DFT results

DFT (PBEsol) run on CuAu-ordered CuInS2 (P-4m2), +0.8% biaxial strain in the (001) plane finished: mean atomic volume = 21 Å³ per atom [experimental value: unstrained CuInS2 (I-42d): volume = 21.20 Å³/atom (diffraction)]
PET-OMat-S (machine-learned potential) run on NaGaS2 (I-42d, tetragonal) finished: mean atomic volume = 24 Å³ per atom
rVV10 run on C2H14F4O5SeZr (P-1) (remark: without LO-TO splitting) finished: top zone-centre optical mode = 3458 cm^-1
DFT (PBEsol) run on LaCrC2 (Amm2) finished: θ_D from elastic constants = 463.8 K
OFR2 run on NiGe (P2_13, cubic) finished: calculated E_g = 0.0 eV
hybrid DFT (HSE06) run on Ga5AlP3As3 (P3m1, trigonal) finished: calculated smallest direct gap = 1.839 eV
PBEsol+D3(BJ) run on C4H4O2 (P2_1, monoclinic), at 0.5 GPa (remark: doubtful) finished: directionally averaged hole effective mass (harmonic mean) = 2.889 m₀
DFT (r2SCAN) run on Ba2Si3O8 (P21), -0.75% biaxial strain in the (001) plane finished: conduction-band effective mass = 0.47 m₀
EV93 run on C7H8S (P2_1, monoclinic), +1.2% biaxial strain in the (010) plane finished: calculated smallest direct gap = 3.732 eV
DFT (r2SCAN) run on Ti4C2TeSe (P-6m2) finished: ΔH_f = -1.1 eV per atom
PET-OMat-S+D3(BJ) (machine-learned potential) run on C6H2Br2N2O (P2_12_12_1, orthorhombic), at 1 GPa (remark: without LO-TO splitting) finished: top zone-centre optical mode = 3173 cm^-1
PBEsol+DMFT run on Ba2Nb5O9 (P4/mmm, tetragonal), +3% biaxial strain in the (001) plane finished: maximum dynamically screened moment of a d shell in the paramagnetic state = 0.194 μB, largest instantaneous d-shell magnetic moment = 1.557 μB, mass enhancement m*/m = 1.175
DFT (r2SCAN) run on Hf6AlGaN2 (Amm2, orthorhombic), -0.8% uniaxial strain along [001] finished: longest Hf–neighbour distance in the first coordination sphere = 2.266 Å, strain averaged over the two transverse directions = 0.215 %
DFT (r2SCAN) run on FePb2C6N6 (P-3, trigonal) finished: conduction-band effective mass = 1.53 m₀
DFT (r2SCAN) run on Si4CSn3 (R3m, rhombohedral), at 3 GPa finished: unit-cell parameter a = 3.953 Å, unit cell dimension c = 39.30 Å, ρ = 4.501 g/cm³, average nearest-neighbor distance = 2.347 Å, shortest center-to-vertex distance in the Sn coordination polyhedron = 2.190 Å, longest Sn–neighbour distance in the first coordination sphere = 2.560 Å
DFT (PBEsol) run on Hf5Bi4 (I4/m, tetragonal) finished: mean atomic volume = 25 Å³ per atom